First-principles data

| formula | space group | system | lab value | method | calculated smallest direct gap [eV] |
|---|---|---|---|---|---|
| Bi2Al4O9 | Pbam | - | - | r²SCAN | 3.319 |
| alpha-cristobalite SiO2 | P43212 | +1% uniaxial strain along [110] | unstrained SiO2 (P42/mnm): optical gap = 8.75 eV (single crystal, 290 K, optical absorption threshold) | SCAN | 5.963 |
| hexagonal CdSe | - | - | band gap = 1.74 eV (hexagonal) | HSE06@PBE | 1.302 |
| GaAlAsSb | Pmm2 | ε_[100] = -2%, uniaxial | - | mBJ | 0.822 |